formula & space group & system & theory & result & lab value \\
\hline
orthorhombic GeIrZr & Pnma & - & DFT (r2SCAN) & bulk modulus K 200 GPa & - \\
tetragonal GaPdZr4 & I422 & (103) surface plane & DFT (r2SCAN) & surface energy 1.85 J m-2 & - \\
tetragonal Sc3Si & P4_2/n & - & DFT (r2SCAN) & ρ 3.14 g/cc; decomposition energy (negative if stable) 36 meV atom⁻¹; crystal binding energy relative to isolated atoms 4.69 eV atom⁻¹; density of states at the Fermi energy 0.94 per eV per atom & - \\
rhombohedral SSb3Sc4 & R-3m & (01-18) surface plane & r2SCAN+rVV10 & work function 3.84 eV & - \\
monoclinic Cu2SiTe3 & Cc & - & an optimally tuned hybrid (PBE-based) & tuned short-range Hartree–Fock exchange fraction 24.5 %; position variance ⟨r²⟩ − ⟨r⟩² of the tuning Wannier function 5.00 Å² & - \\
monoclinic BaC2O2N4·3H2O & P2_1/c & - & r2SCAN+rVV10 & cell volume per atom 10.3 Å³ per atom & volume 10.72 Å³/atom (200 K, diffraction) \\
orthorhombic GdNi2Sn & Pmma & (001) surface plane & DFT (r2SCAN) & r²SCAN adsorption energy of H -0.066 eV & - \\
triclinic Mo4O24P7 & P-1 & - & r2SCAN+U & free energy of adsorption ΔG_ads of OH -0.37 eV; overpotential for water oxidation to O₂ 1.34 V; ΔG(OH* → O*) 0.27 eV; distance of the descriptor ΔG(*O) − ΔG(*OH) from 1.6 eV 1.33 eV & - \\
V5C2 & C2/m & (11-1) surface & DFT (r2SCAN) & surface energy 3.03 J m-2 & - \\
zinc blende CdS & - & - & r2SCANh & magnetization M 0.00 μ_B/atom & - \\
cubic Al2Co & Fd-3m & - & DFT (r2SCAN) & minimum site-exchange energy of two unlike atoms 1.67 eV & - \\
LiAlGeS4 & I-4 & - & derived from HSE06, and from the study of doping limits (r2SCAN+rVV10, against HSE06's band edges) & energy span from the hole-doping limit to the electron-doping limit 1.36 eV & - \\